Simulation summary

antiperovskite Ca3SnO (Pm-3m, No. 221) was studied in DFT (PBEsol), where its density equals 3.877 g/cc, its average nearest-neighbor distance equals 2.588 Å, its length of lattice vector a equals 4.780 Å and its mean bond length between the Ca site and its 2 nearest neighbours equals 2.390 Å. When it is measured, a = 4.827 Å (single crystal, 295 K, single-crystal X-ray diffraction).
Within r2SCAN meta-GGA, TaSbO5 (Amm2, No. 38) is found to have a directionally averaged hole effective mass (harmonic mean) of 2.041 m0.
Within DFT (PBE), Sr2MnVO6 (P4/mmm, No. 123) is found to have a net spin moment of 0.30 Bohr magnetons per atom.
Within PBE+D3(BJ), In9Al2GaTe3Se9 (P31m) (+1% biaxial strain in the (0001) plane) is found to have an average electron effective mass of 0.08 m0.
Sb2TiAlO6 (Pmm2, No. 25) was studied in DFT (PBE), where its net spin moment equals 0.06 Bohr magnetons per atom.
PtCo2NiSi4 (Pm, No. 6) was studied in DFT (PBE), where its volume per atom equals 12.8 Å3/atom.
Within HSE06@PBE, LiAsWO6 (Imma, No. 74) is found to have a calculated energy gap of 4.16 eV.
YLuTa2O8 (C2, No. 5) was studied in r2SCAN meta-GGA, where its directionally averaged hole effective mass (harmonic mean) equals 1.852 m0.